Simulation summary

fluorite-type strontium chloride [Fm-3m] by GGA-PBEsol -> V/N 28 Å³/atom; vs experimental value: volume 28.23 Å³/atom (diffraction)
TiAl3-type Ga3Ta, +2.4% biaxial strain in the (001) plane by r²SCAN -> V/N 16 Å³/atom; vs experimental value: unstrained Ga3Ta (I4/mmm): volume 16.05 Å³/atom (diffraction)
ordered BeSe0.5S0.5 [P-4m2] by GGA-PBEsol -> V/N 16 Å³/atom
gray tin (tin), +1.5% biaxial strain in the (110) plane by GGA-PBEsol -> V/N 36 Å³/atom; vs experimental value: unstrained Sn (Fd-3m): volume 34.19 Å³/atom (diffraction)
zinc-blende GaAs [F-43m], +1.2% biaxial strain in the (001) plane by PET-MAD-S 1.6 (machine-learned potential) -> V/N 23 Å³/atom; vs experimental value: unstrained GaAs (F-43m): volume 22.59 Å³/atom (diffraction)
zinc-blende ZnS, at 6 GPa by Stillinger-Weber (force field) -> V/N 19 Å³/atom; vs experimental value: ZnS (F-43m) at ambient pressure: volume 20.51 Å³/atom (diffraction)
gold(I) sulfide (Au2S) [Pn-3m] by MACE-MPA-0 (machine-learned potential) -> V/N 25 Å³/atom; vs experimental value: volume 21.09 Å³/atom (diffraction)
ordered Mg0.5Zn0.5O [P4/mmm], +0.8% biaxial strain in the (110) plane by rigid-ion Morse (force field) -> V/N 9 Å³/atom
germanium carbide (GeC) [R-3m] by PBE+D3(BJ) -> V/N 13 Å³/atom
L12 ScPd3 [Pm-3m] by r²SCAN -> V/N 16 Å³/atom; vs experimental value: volume 15.50 Å³/atom (diffraction)
RuPdSi2 [P4/mmm] by r2SCAN+SOC -> V/N 13 Å³/atom
CaRu2Ge2 [I4/mmm] by PET-OMAD-S (machine-learned potential) -> V/N 18 Å³/atom
CuRuTi2 [P4/mmm] by PET-OMAD-S (machine-learned potential) -> V/N 14 Å³/atom
zircon-type hafnium silicate by GGA-PBEsol -> V/N 11 Å³/atom; vs experimental value: volume 10.73 Å³/atom (diffraction)
rock-salt strontium sulfide, at 6 GPa by GGA-PBEsol -> V/N 24 Å³/atom; vs experimental value: SrS (Fm-3m) at ambient pressure: volume 27.14 Å³/atom (diffraction)
LiAsH6 [R-3] by GGA-PBEsol -> V/N 8 Å³/atom
CdAs2 [I4122], -2.4% biaxial strain in the (001) plane by GGA-PBEsol -> V/N 24 Å³/atom
alpha-germanium telluride [R3m], -2% biaxial strain in the (0001) plane by PET-OMAD-S (machine-learned potential) -> V/N 26 Å³/atom; vs experimental value: unstrained GeTe (Fm-3m): volume 26.81 Å³/atom (diffraction)
niningerite (magnesium sulfide) by PET-MAD-S 1.6 (machine-learned potential) -> V/N 18 Å³/atom; vs experimental value: volume 17.61 Å³/atom (diffraction)
ZrCl2 [Fm-3m] by r²SCAN -> V/N 21 Å³/atom; vs experimental value: ZrCl2 (R3m): volume 21.33 Å³/atom (diffraction)
hcp scandium by GGA-PBEsol -> V/N 24 Å³/atom; vs experimental value: volume 24.81 Å³/atom (diffraction)
RuO2 [P42/mnm] by GFN1-xTB (tight binding) -> V/N 11 Å³/atom; vs experimental value: volume 10.45 Å³/atom (diffraction)
Cu [Fm-3m], at 8 GPa by r²SCAN -> V/N 11 Å³/atom; vs experimental value: Cu (Fm-3m) at ambient pressure: volume 11.58 Å³/atom (diffraction)
SnCdS2 [P-4m2] by r²SCAN -> V/N 29 Å³/atom
cristobalite-type boron phosphate, +1.5% biaxial strain in the (100) plane by optB88-vdW -> V/N 11 Å³/atom; vs experimental value: unstrained BPO4 (I-4): volume 10.38 Å³/atom (diffraction)
rock-salt zirconium monoboride by GGA-PBEsol -> V/N 14 Å³/atom
WSiC2 [P3m1] by GGA-PBEsol -> V/N 11 Å³/atom
CaCN2 [R-3m], +4.5% uniaxial strain along [0001] by PET-OMat-S (machine-learned potential) -> V/N 15 Å³/atom; vs experimental value: unstrained CaCN2 (R-3m): volume 14.54 Å³/atom (diffraction)
indium (In) [I4/mmm] by GGA-PBEsol -> V/N 26 Å³/atom; vs experimental value: volume 26.14 Å³/atom (diffraction)
platinum(II) sulfide (PtS) [P4_2/mmc] by GGA-PBEsol -> V/N 18 Å³/atom; vs experimental value: volume 18.36 Å³/atom (diffraction)
AuIn2 [Fm-3m] by r²SCAN -> V/N 24 Å³/atom; vs experimental value: volume 22.91 Å³/atom (diffraction)
CuAu-ordered Ga0.5Al0.5N, +0.8% biaxial strain in the (001) plane by LDA -> V/N 11 Å³/atom